According to HSE06@PBE, Li2Si2O5 (Ccc2) (+1% biaxial strain in the (001) plane) has a calculated band gap of 7.0 eV.

At the GGA-PBE level, Hf1 Si4 Ta1 (Pmma) shows a calculated band gap of 0.0 eV.

At the HSE level, V2S2SeTe (P3m1) (on the lattice of Mo2S2SeTe) shows a calculated band gap of 0.0 eV.

At the LDA (VWN) level, Ge2 S5 Sb1 Sc1 (P3m1) shows a calculated band gap of 0.7 eV.

Experimentally, unstrained BaZrO3 (Pm-3m) has a band gap of 4.93 eV (powder, diffuse reflectance). At the GGA-PBE level, cubic BaZrO3 (Pm-3m) (+2% biaxial strain in the (111) plane) shows a calculated band gap of 2.9 eV.

At the r2SCANh level, Al4 N5 Y1 (C2/m) shows a calculated band gap of 3.0 eV.

According to GW (G₀W₀@PBE), Cd2ZnS2Se (P3m1) (+3.6% uniaxial strain along [11-20]) has a calculated band gap of 1.6 eV.

According to HSE06+D3(BJ)-ATM, Ge1 Lu1 Nb1 O8 Si1 (I-4m2) (at 4 gigapascals) has a calculated band gap of 4.5 eV.

At the HSE06@PBE level, tetragonal strontium zirconium oxide (I4/mcm) shows a calculated band gap of 5.5 eV.

According to HSE06@PBE, C1 Cs1 N1 S1 (Pnma) ((001)-plane biaxial strain: -1%) has a calculated band gap of 5.4 eV.

In experiments on Cu1 Li3 O3 (phase not stated), the band gap is 0.88 eV (298 K, n-type). According to B3LYP, Cu1 Li3 O3 (P42/mnm) ((001)-plane biaxial strain: -1.5%) has a calculated band gap of 3.1 eV.

According to GGA-PBE, Ti2Ta3C5 (C2/m) has a calculated band gap of 0.0 eV.

At the GGA-PBE level, TiPdSi2 (P4/mmm) shows a calculated band gap of 0.0 eV.

Measurements on LaAlO3 (R-3c) find a band gap of 5.6 eV (single crystal, optical measurement). At the WC level, cubic LaAlO3 (Pm-3m) shows a calculated band gap of 3.4 eV.

According to HSEsol, ScInO3 (R3c) (-0.5% biaxial strain in the (10-10) plane) has a calculated band gap of 4.4 eV.

At the GGA-PBEsol level, Sr2HfSnO6 (P4/mmm) (at 5 GPa) shows a calculated band gap of 3.0 eV.